Calculated properties

Al₄TeSe₂S [P3m1] by PBE+D3(BJ) -> K_0 30 GPa
zinc blende HfC by GGA-PBEsol -> K_0 164 GPa [measured: HfC (Fm-3m): bulk modulus 241 GPa (298 K)]
Cu3Au-type Ni₃Pt, on the lattice of MnNi3 by GGA-PBE -> K_0 291 GPa
GeSi₈C₃ [Cm] by PET-MAD-S 1.6 (machine-learned potential) -> K_0 94 GPa
rock-salt HfN [Fm-3m] by PW91 -> K_0 274 GPa [measured: bulk modulus 306 GPa (rock salt)]
6H-SiC [P6₃mc], started as P63mc by PET-OMAD-S (machine-learned potential) -> K_0 213 GPa [measured: bulk modulus 226 GPa (6H polytype, single crystal, 300 K, single-crystal XRD in diamond anvil cell)]
Sn₂Ru₃Mn₃ [P4mm] by PET-OMat-S (machine-learned potential) -> K_0 109 GPa
GaIn₃Sb₄ [R3m] by MACE-MPA-0 (machine-learned potential) -> K_0 43 GPa
WZ InP by PET-MAD-S 1.6 (machine-learned potential) -> K_0 65 GPa [measured: InP (zincblende, F-43m): bulk modulus 71.1 GPa (300 K, derived from measured elastic constants, ultrasonic wave velocity)]
HgCd₄S₅ [Cm] by MACE-MPA-0+D3(BJ) (machine-learned potential) -> K_0 57 GPa
Rh [Fm-3m] by rSCAN -> K_0 283 GPa [measured: bulk modulus 270.4 GPa (300 K)]
Co₇Fe₃ [Amm2] by EAM (force field) -> K_0 170 GPa